First-principles data

Crystal & Symmetry & Method & Calculated E_g [eV] & experiment \\
\hline
MgMoAu₂ & P4/mmm & HSE & 0.00 & - \\
8H-ZnS & P6₃mc & HSE & 3.39 & band gap = 3.83 eV (8H) \\
LaSF & R3̄m & HSE & 3.79 & LaSF (P4/nmm): band gap = 2.8 eV (optical absorption edge) \\
BaCaBiBr & R3̄m & r²SCAN & 2.20 & - \\